{"compound": "Ti3GeO8", "space_group": "Cm", "system": "-1.5% biaxial strain in the (100) plane", "method": "PET-OMat-S+D3(BJ) (machine-learned potential)", "strain energy [meV/atom]": 4.271, "average in-plane normal stress (+ tensile, − compressive) [GPa]": -4.044}
{"compound": "fcc copper", "system": "[110] axis strained uniaxially by -0.8%", "method": "DFT (PBEsol)", "mean density of states in a window of roughly ±0.2 eV centred on E_F [states/eV per atom]": 0.298, "Fermi velocity averaged over the Fermi surface [10⁵ m/s]": 10.87, "strain energy [meV/atom]": 0.415, "uniaxial normal stress (compression negative) [GPa]": -1.556}
{"compound": "PdVGeSi", "space_group": "Pm, No. 6", "method": "DFT (PBEsol)", "mean density of states in a window of roughly ±0.2 eV centred on E_F [states/eV per atom]": 0.566}
{"compound": "Cd3SnTe4", "space_group": "Imma, No. 74", "method": "PET-OMAD-S (machine-learned potential)", "Voigt–Reuss–Hill shear modulus [GPa]": 22.61, "E_Hill [GPa]": 58.84, "frequency of the highest optical mode at Γ in the computed cell [cm^-1]": 126.9, "total energy with respect to the P4/mmm-ordered phase [meV/atom]": -4.133, "Voigt-Reuss-Hill Poisson ratio ν_VRH": 0.301, "longitudinal wave speed c_L in a polycrystal [km s⁻¹]": 3.319}
{"compound": "Hf3Nb3CrN7", "space_group": "Cm, No. 8", "method": "SCAN", "mean atomic volume [Å³/atom]": 11}
{"compound": "BaLaCo2O6", "space_group": "P4/mmm, No. 123", "expt.": "saturation moment per atom 0.4 μB (5 K, SQUID magnetometry)", "method": "DFT (PBEsol)", "remark": "doubtful", "net spin moment [μB per atom]": 0.4}
{"compound": "HfZr3O8", "space_group": "Amm2, No. 38", "system": "ε_biax = -1% in the (001) plane", "method": "DFT (PBE)", "calculated E_gap [eV]": 4.2}
{"compound": "ScAl2", "space_group": "Fd-3m, No. 227", "system": "same cell size and shape as YAl2", "method": "DFT (PBEsol)", "mean density of states in a window of roughly ±0.2 eV centred on E_F [states/eV per atom]": 0.638}